DFT results

DFT (PBEsol) run on monoclinic ZrHfCo₄Si₄ in C2/m, (001) in-plane biaxial strain of -0.8% finished: longest distance from Hf to its first shell of neighbours = 3.037 Å, strain normal to the (001) plane = 0.639 %
PBE+U run on monoclinic Nb₂FeBa₃O₉ in C2/m finished: largest spin moment on one atom = 3.750 μB
DFT (PBE) run on orthorhombic NiPtCoMn in Pmmm, (001) in-plane biaxial strain of +3% finished: net moment = 1.5 μB per atom
DFT (PBE) run on Cu2BrI in Pmc21 finished: calculated band gap = 0.8 eV
DFT (r2SCAN) run on Pb3Ti2SnO9 in P4/mmm, at 3 GPa (remark: doubtful) finished: hole mass (harmonic mean over directions) = 0.499 m_e
DFT (PBEsol) run on PdSe₂, 2D form finished: ionization potential = 5.4 eV
SevenNet-l3i5 (machine-learned potential) run on AlGe2TaO6 in P4/mmm finished: lowest optical phonon at the zone centre (negative if imaginary) = -305.9 cm⁻¹
DFT-LDA run on tetragonal SiGe in I-4m2 finished: density of states within about 0.2 eV of the Fermi level = 0.367 states/eV per atom, mean Fermi velocity = 13.11 10⁵ m/s
PBE+D3(BJ) run on CdI2-type PtSe₂, uniaxial strain ε = +2% along [0001] finished: mean transverse strain = -0.323 %
DFT (PBE) run on orthorhombic Nb₃TaC₂N₂ in Pmm2, (100) in-plane biaxial strain of -1.5% finished: energy relative to the unstrained cell = 10.22 meV/atom, mean in-plane stress, positive in tension = -10.02 GPa
PET-OMat-S+D3(BJ) (machine-learned potential) run on rhombohedral CoAgO₂ in R-3m, +1.5% shear, axes [0001] and [11-20] finished: energy relative to the unstrained cell = 0.104 meV/atom, shear stress = 0.234 GPa
DFT-LDA run on rhombohedral NbKO₃ finished: volume = 12 Å³ per atom [observed: NbKO3 (P4mm): volume 12.98 Å³/atom (diffraction)]